| compound | space group | case | functional | remark | result | measured |
|---|---|---|---|---|---|---|
| In5AlP5As | P3m1 | uniaxial strain ε = +1.6% along [1-100] | DFT (r2SCAN) | - | theoretical Eg^dir 0.846 eV | - |
| Sr2TiMoO6 | I4/m | - | rSCAN | doubtful: it includes the strain energy of another functional's geometry | E_f -3.08 eV atom⁻¹ | - |
| tetragonal lead titanate | - | biaxially strained by +2.4% in the (001) plane | MACE-MPA-0+D3(BJ) (machine-learned potential) | - | volume 12.9 Å³/atom | unstrained PbTiO3 (P4mm): volume = 12.62 Å³/atom (298 K, diffraction) |
| silver indium oxide | R-3m | at the lattice parameters of NaInO2 | PBE+D3 | doubtful | density of electronic states g(E) within roughly 0.2 eV on either side of the Fermi level 0.094 states/eV per atom | - |